Task: estimate the HSE06 result for monoclinic Al2Ca2F2GeO8Si (C2, No. 5).
Answer: computed energy band gap 6.6 eV

Q: What does BEEF-vdW give for monoclinic Ag2Fe4Pt3 (C2/m, No. 12)?
A: The computed energy band gap is 0.0 eV.

Task: estimate the PBEsol+DMFT result for hexagonal CoHf3Sb2Ti3 (P-62m, No. 189) (lattice fixed to that of Hf3Zr3CoSb2).
Answer: computed energy band gap 0.0 eV

Q: What does PBEsol give for monoclinic Fe2Ir4Ni3 (C2/m, No. 12) (remark: not the ground state)?
A: The computed energy band gap is 0.0 eV.

Task: estimate the PBEsol result for monoclinic Cu2HgPbS3Se (Cm, No. 8).
Answer: computed energy band gap 0.0 eV

Q: What does HSE06 give for monoclinic AuC2Pd5 (C2, No. 5) (lattice fixed to that of NiPd5C2)?
A: The computed energy band gap is 0.0 eV.

Q: What does r2SCAN0 give for chalcopyrite ZnGeP2 (I-42d) (+3% uniaxial strain along [110])?
A: The computed energy band gap is 2.6 eV.
Experiment gives unstrained ZnGeP2 (I-42d) a band gap of 2.0 eV (single crystal, absorption edge and electroreflectance).

Q: What does GLLB-SC give for rhombohedral CdI3Na (R-3, No. 148) ((0001) in-plane biaxial strain of -2%)?
A: The computed energy band gap is 4.0 eV.

Task: estimate the DD-RSH-CAM result for trigonal BaMn2O8 (P-3m1, No. 164).
Answer: computed energy band gap 4.8 eV

Q: What does r2SCANh give for Mg3N2 (P-3m1)?
A: The computed energy band gap is 3.0 eV.
Measurements on Mg3N2 (anti-bixbyite, Ia-3) find a band gap of 2.8 eV.

Task: estimate the HSE06+D3(BJ) result for monoclinic HfS4Sn (C2/m, No. 12).
Answer: computed energy band gap 0.9 eV

Task: estimate the evGW0@r2SCAN result for rhombohedral Bi2O6PbSn (R3, No. 146).
Answer: computed energy band gap 3.0 eV